DFT-r2SCAN gives SnHfSr2O6 [I4/m] a mean atomic volume of 13.5 Å3/atom.
LAK gives cobalt (Co) [Fm-3m] a mean atomic volume of 11.6 Å3/atom. Measurements on Co (Fm-3m) find a volume of 11.13 Å³/atom (291 K, diffraction).